DFT results

Task: estimate the DFT-r2SCAN result for Hf2Ir2Co2InGa in P-4m2.
Answer: cell volume per atom 15.5 A^3/atom

In experiments on unstrained PbO2 (P42/mnm), the volume is 13.87 Å³/atom (diffraction).
Task: estimate the MACE-MPA-0 (machine-learned potential) result for pyrite-type PbO2 in Pa-3 (-1% biaxial strain in the (001) plane).
Answer: cell volume per atom 13.4 A^3/atom